[DFT (r2SCAN)] Pd6CuSn2 [C2/m], hydrogen in an interstitial position: binding energy for single-H insertion = -0.04 eV, volume occupied by a single inserted H atom = 3.6 Å3, change in total magnetization of the cell upon insertion of one H atom = 0.00 μ_B
[DFT (r2SCAN)] KAgCO3 (silver potassium carbonate) [Ibca]: volume = 14.3 Å³/atom; vs observed: volume 14.58 Å³/atom (293 K, diffraction)